Simulation summary

Al$_2$As$_3$In (Imm2) (under biaxial strain of -1.2% in the (001) plane) was studied in PBEsol (remark: without LO-TO splitting), where its highest optical phonon frequency at Γ equals 357 cm^-1.
Al$_3$Cu$_2$HfNiTi$_2$ (Amm2) was studied in MACE-MPA-0 (machine-learned potential) (remark: without LO-TO splitting), where its highest optical phonon frequency at Γ equals 346 cm^-1.
Au$_6$Se$_6$Te (R$\bar{3}$m) was studied in r2SCAN (remark: without LO-TO splitting), where its highest optical phonon frequency at Γ equals 210 cm^-1.
Within rVV10, 2H graphite (carbon) (+2% uniaxial deformation along [1$\bar{1}$00], cell otherwise fixed) (remark: doubtful; without LO-TO splitting) is found to have a highest optical phonon frequency at Γ of 1530 cm^-1. Experimentally, unstrained C (hexagonal graphite, P63/mmc) has a highest zone-centre phonon of 1588 cm⁻¹ (infrared spectroscopy).
Within PBEsol, C40 niobium disilicide (P6$_2$22) (remark: without LO-TO splitting) is found to have a highest optical phonon frequency at Γ of 398 cm^-1.
Within HSE06, I$_4$Na$_2$Se (I4/mmm) (remark: without LO-TO splitting) is found to have a highest optical phonon frequency at Γ of 146 cm^-1.
Within PET-OMat-S (machine-learned potential), Cl$_5$K$_2$Sc (P4/mmm) (remark: without LO-TO splitting) is found to have a highest optical phonon frequency at Γ of 314 cm^-1.
Ca3MgCu2 (P4/mmm) (+1% biaxial strain in the (100) plane, other dimensions held) was studied in PET-OMat-S (machine-learned potential) (remark: without LO-TO splitting), where its highest optical phonon frequency at Γ equals 189 cm^-1.
Al$_2$NP (P3m1) (at 2.5 GPa) was studied in PBEsol (remark: without LO-TO splitting), where its highest optical phonon frequency at Γ equals 655 cm^-1.
CuPd$_2$Zn (Fm$\bar{3}$m) (under biaxial strain of +1.6% in the (110) plane) was studied in HSE03 (remark: without LO-TO splitting), where its highest optical phonon frequency at Γ equals 207 cm^-1.
Within PBEsol, RuCu2Al (F-43m) (remark: without LO-TO splitting) is found to have a highest optical phonon frequency at Γ of 315 cm^-1.
ordered Mg$_{0.25}$Zn$_{0.75}$Se$_{0.5}$Te$_{0.5}$ (P3m1) was studied in vdW-DF2 (remark: without LO-TO splitting), where its highest optical phonon frequency at Γ equals 273 cm^-1.